We ran r2SCAN meta-GGA on manganese gallate [Imma] and found that its volume is 10.6 Å³/atom. When NaTeF5 (Pnma) is measured, the volume is 15.44 Å³/atom (diffraction). When NaTeF5 [Pnma] is calculated with r2SCAN+rVV10, the volume is 14.7 Å³/atom. When Bi8Te7 [P-3m1] is calculated with r2SCAN+rVV10, the volume is 34.9 Å³/atom. When Mg2CdSeS2 [Cmc21] is calculated with r2SCAN+rVV10, the volume is 24.4 Å³/atom. When MgTi4N2 [Cmcm] is calculated with r2SCAN meta-GGA, the volume is 13.0 Å³/atom. When Al2Pd5Y [I4/mmm] is calculated with r2SCAN meta-GGA, the volume is 15.8 Å³/atom. We ran r2SCAN meta-GGA on V2GeN [P63/mmc] and found that its volume is 11.9 Å³/atom. When Li2O6TeTi [Pnn2] is calculated with r2SCAN+rVV10, the volume is 10.3 Å³/atom. We ran r2SCAN meta-GGA on GaGeO3 [P-31m] and found that its volume is 12.6 Å³/atom. We ran r2SCAN meta-GGA on MoOF3 [P21/c] and found that its volume is 14.2 Å³/atom. When PtSrZn [Pnma] is calculated with r2SCAN meta-GGA, the volume is 21.7 Å³/atom. When LiNb2O5 [P-1] is calculated with r2SCAN meta-GGA, the volume is 11.4 Å³/atom.